Computed values

Within HSE06@PBE, AlGa2As2Sb (Imm2) (-1.5% uniaxial strain parallel to [100]) is found to have a calculated bandgap of 1.05 eV.
SiGe (P63mc) was studied in HSE06@PBE, where its calculated bandgap equals 1.08 eV. Experiment gives Si0.5Ge0.5 (alloy, amorphous) an optical gap of 1.45 eV (film, hydrogenated a-Si,Ge:H, about 50 at.% Ge, glow discharge, Tauc plot).
Within GGA-PBEsol, an ultrathin sheet of SnHf3SSe7 is found to have a formation energy from the elements of -1.07 eV atom⁻¹.
magnesium cadmium zinc sulfide (Mg2CdZnS4) (P3m1) was studied in r²SCAN, where its electron effective mass m* equals 0.23 m_0.
intermetallic Hf3AuZn2 (P-3m1) was studied in PET-MAD-S 1.6 (machine-learned potential), where its V/N equals 18.3 A^3/atom.
Within GGA-PBE, GeSi2N4 (Pm) (at 10 gigapascals) is found to have a lattice parameter along the a axis of 7.677 Å, a unit-cell parameter b of 2.948 Å, a unit cell dimension c of 7.707 Å, a ρ of 4.052 g/cm^3, an average nearest-neighbor distance ⟨d_NN⟩ of 1.741 Å and a minimum first-shell coordination distance d_min of Si of 1.707 Å.
Within PBE+D4, Hg2SSe (P-4m2) (remark: doubtful) is found to have a Voigt–Reuss–Hill shear modulus of 9.82 GPa, a Hill Young's modulus E_H of 27.70 GPa, a second-order elastic constant C11 of 72.67 GPa, a second-order elastic constant C12 of 34.16 GPa, a second-order elastic constant C13 of 47.32 GPa and a second-order elastic constant C33 of 59.15 GPa.
In5P2As3 (Imm2) (biaxially strained by +1.5% in the (010) plane, cell otherwise fixed) was studied in r²SCAN, where its calculated minimum direct energy gap equals 0.232 eV. Experimentally, In5P2As3 (alloy, F-43m) has a band gap of 0.79 eV (film, 77 K, photoluminescence).
Within GGA-PBE, NbAs (I41md) is found to have a compression modulus of 161 GPa. Experimentally, it has a bulk modulus of 180 GPa (tetragonal, high-pressure XRD).
rutile hafnia (biaxially strained by +3% in the (001) plane, cell otherwise fixed) was studied in GW (G₀W₀@PBE), where its calculated minimum direct energy gap equals 5.240 eV. In the lab, unstrained HfO2 (monoclinic, P21/c) shows a smallest direct gap of 5.61 eV (powder, 300 K, diffuse reflectance).
goethite (HFeO2) (Pnma) (biaxially strained by +3% in the (010) plane, cell otherwise fixed) was studied in WC, where its magnetic moment equals 0.00 Bohr magnetons per atom.
Within WC, intermetallic ScVMo2 (P2/m) is found to have a DOS within ~0.2 eV of E_F of 1.007 states/eV per atom and an average Fermi velocity of 3.807 10⁵ m/s.
GaAl2As3 (P3m1) (-1% biaxial strain in the (11-20) plane) was studied in GGA-PBEsol, where its calculated minimum direct energy gap equals 1.025 eV.
Within r²SCAN, gallium aluminum nitride (GaAl3N4) (P3m1) is found to have a V/N of 10.7 A^3/atom.
Within PET-OMat-S+D3(BJ) (machine-learned potential), beta-cesium lead triiodide is found to have a V/N of 48.0 A^3/atom. In experiments on CsPbI3 (Pnma), the volume is 47.46 Å³/atom (295 K, diffraction).
Within GGA-PBEsol, tungsten molybdenum oxide (WMoO6) (P4cc) (-1.5% (001) biaxial strain) is found to have a V/N of 13.1 A^3/atom.
Within DFT-LDA, CrPO2S2 (Cmmm) is found to have a magnetic moment of 0.52 Bohr magnetons per atom.
Ge5Si9 (C2) (-0.8% (001) biaxial strain) was studied in r²SCAN, where its electron effective mass m* equals 0.27 m_0.
Within DFT-LDA, ruthenium silver oxide (RuAgO3) (Fd-3m) (+1.5% [111] uniaxial strain, lateral dimensions fixed) is found to have a DOS within ~0.4 eV of E_F of 0.772 states/eV per atom, an elastic strain energy of 1.851 meV atom⁻¹ and a uniaxial stress (tension positive) of 3.793 GPa.
WNb3S7Se (P3m1) (-0.5% biaxial strain in the (0001) plane) was studied in GFN1-xTB (tight binding), where its V/N equals 16.5 A^3/atom.
Within PBE+D3(BJ), ReTiS2Se2 (Pm) (+2% (001) biaxial strain) is found to have a lattice parameter along the a axis of 5.946 Å, a unit-cell parameter b of 3.238 Å, a unit cell dimension c of 12.05 Å, a ρ of 6.533 g/cm^3, an average nearest-neighbor distance ⟨d_NN⟩ of 2.444 Å and a minimum first-shell coordination distance d_min of Ti of 2.396 Å.
Tl2BiAsSnS6 (P3) was studied in MACE-MPA-0 (machine-learned potential), where its lowest optical-branch frequency at the BZ center (negative for an imaginary mode) equals 29.92 cm^-1.
intermetallic NbVCo3Cu3 (P-4m2) was studied in SevenNet-l3i5 (machine-learned potential), where its V/N equals 12.0 A^3/atom.
Within r²SCAN, SnSi3 (P3m1) (remark: doubtful: the gap is so narrow that the bands may be crossed or inverted) is found to have a calculated bandgap of 0.14 eV.